First-principles data

## HfZrNbN3 [I4mm]
DFT-r2SCAN results
formation energy per atom: -1.7 eV/atom

## Bi2CS [Cm]
DFT-PBE results
calculated density: 8.764 g cm⁻³
average nearest-neighbour interatomic distance: 2.507 Å
a-axis lattice constant: 6.931 Å
length of lattice vector b: 3.813 Å
lattice parameter c: 7.006 Å
conventional unit-cell parameter β: 109.0 deg

## BiSbSe3, two-dimensional (2D) nanosheet, isotropic in-plane strain of -1%
DFT-PBE results
electron affinity (EA): 4.9 eV

## ordered Mg0.75Zn0.25O [Pmmm], sheared by +2.25% between the [001] and [100] axes
DFT-PBE results
average nearest-neighbour interatomic distance: 2.107 Å
shortest Zn–neighbor distance in the first coordination shell: 2.133 Å
longest center-to-vertex distance in the Zn coordination polyhedron: 2.199 Å

## ordered Ga0.75Al0.25As [Pmm2], +1% equibiaxial strain in (100)
DFT-PBE results
calculated minimum direct band gap: 0.347 eV
experimental value: Ga0.75Al0.25As (alloy, F-43m): band gap 1.81 eV (film, 300 K, direct, reflectivity)

## InSbTe3 [R3m]
PBE+D3 results
remark: doubtful
density of states within about 0.2 eV of the Fermi energy: 0.181 states/eV per atom

## Al6P5As [C222]
PET-OMAD-S (machine-learned potential) results
arithmetic mean of the Voigt and Reuss shear moduli: 41.48 GPa
VRH Young's modulus: 106.1 GPa

## ordered BeI1.25Br0.75 [P1], under biaxial strain of -1.5% in the (001) plane, other dimensions fixed
DFT (LDA) results
electron effective mass: 0.45 m_e

## MgCdZnO3 [P3m1], +2% biaxial strain in the (11-20) plane, other dimensions held
PBE+D3(BJ) results
calculated band gap: 0.9 eV

## ZnS [P63mc], +2% equibiaxial strain in (0001)
SevenNet-l3i5 (machine-learned potential) results
energy difference ΔE with respect to the unstrained lattice: 6.783 meV/atom
average in-plane normal stress (+ tensile, − compressive): 2.613 GPa

## KAuSeO6 [P312], under 8 GPa pressure
DFT-PBE results
mean atomic volume: 13 A^3/atom

## ordered Mg0.5Zn0.5O [R-3m], +2% equibiaxial strain in (0001)
HSE06@PBE results
calculated minimum direct band gap: 4.554 eV
experimental value: Mg0.5Zn0.5O (alloy, P63mc): band gap 4.5 eV (film)